Calculated properties

According to DFT-r2SCAN, Pt<sub>3</sub>Ge<sub>2</sub> (platinum germanide) (space group Pnma, no. 62) (remark: without LO-TO splitting) has a highest zone-center phonon of 246 cm-1.

According to r2SCAN+U, SrFeRuO<sub>6</sub> (strontium iron ruthenium oxide) (space group P312, no. 149) (remark: without LO-TO splitting) has a highest zone-center phonon of 676 cm-1.

According to r2SCAN+U, double perovskite Ca<sub>2</sub>FeSbO<sub>6</sub> (remark: without LO-TO splitting) has a highest zone-center phonon of 731 cm-1.

According to DFT-r2SCAN, K<sub>3</sub>Ta(O<sub>2</sub>)<sub>4</sub> (space group I-42m, no. 121) (remark: without LO-TO splitting) has a highest zone-center phonon of 901 cm-1. As measured, it has a highest zone-centre phonon of 833 cm⁻¹ (powder, room-temperature Raman).

At the DFT-r2SCAN level, MgTaVO6 (space group P42nm) (remark: has imaginary modes; without LO-TO splitting) shows a highest zone-center phonon of 869 cm-1.

At the DFT-r2SCAN level, Li<sub>2</sub>RhF<sub>6</sub> (lithium rhodium fluoride) (space group P4<sub>2</sub>/mnm, no. 136) (remark: has imaginary modes; without LO-TO splitting) shows a highest zone-center phonon of 650 cm-1.

At the DFT-r2SCAN level, PdTiO<sub>4</sub> (palladium titanium oxide) (space group Cmmm, no. 65) (remark: without LO-TO splitting) shows a highest zone-center phonon of 767 cm-1.

According to DFT-r2SCAN, BiTaO4 (space group I41/a) (remark: without LO-TO splitting) has a highest zone-center phonon of 808 cm-1.

At the DFT-r2SCAN level, AgZn<sub>2</sub>AlO<sub>4</sub> (silver zinc aluminum oxide) (space group I-42m, no. 121) (remark: without LO-TO splitting) shows a highest zone-center phonon of 733 cm-1.

According to r2SCAN+rVV10, BaAl<sub>2</sub>As<sub>2</sub> (barium aluminum arsenide) (space group P2<sub>1</sub>/c, no. 14) (remark: without LO-TO splitting) has a highest zone-center phonon of 387 cm-1.

At the r2SCAN+rVV10 level, TlCu(SO<sub>4</sub>)(OH) (space group P2<sub>1</sub>/m, no. 11) (remark: without LO-TO splitting) shows a highest zone-center phonon of 3659 cm-1.

At the DFT-r2SCAN level, Na<sub>2</sub>ReO<sub>3</sub> (sodium rhenium oxide) (space group P6<sub>3</sub>/mcm, no. 193) (remark: without LO-TO splitting) shows a highest zone-center phonon of 862 cm-1.